Calculated properties

## alpha-GeSe (Pnma), sheet, 3 layers
HSE06 hybrid DFT results
calculated band gap Eg: 1.43 eV
experiment: GeSe (Pnma): band gap 1.26 eV (nanostructure, 4 layers, diffuse reflectance)

## trigonal WMo2CrN4 (#164), (11-20) surface, 4.2 Å slab
r2SCAN meta-GGA results
remark: doubtful: it includes the strain energy of another functional's geometry
γ_surf: 2.61 J m⁻²

## Pd4AsP3Br4 (P1)
LAK results
remark: doubtful: it includes the strain energy of another functional's geometry
excess enthalpy over a mechanical mixture of P212121 PdPBr and P212121 PdAsBr: -5.866 meV/atom

## monoclinic RuCoGeSi (#4), (100) surface, 4.6 Å slab
DFT-LDA results
net magnetic moment μ: 0.00 μB/atom

## cubic VNiSi (#216), (110) surface, 9.6 Å slab
optB86b-vdW results
work function: 4.86 eV

## monoclinic Ga2AsP (#8), (010) surface, 11.7 Å slab
rSCAN results
CBM depth below vacuum: 3.95 eV

## NaLaO2 (I41/amd), (110) surface, 5.1 Å film
HSEsol results
calculated band gap Eg: 2.30 eV

## tetragonal HfTaC2 (#123), B_C (next to 2 Hf and 4 Ta), 1 out of 16
DFT-LDA results
energy of substitution: 0.34 eV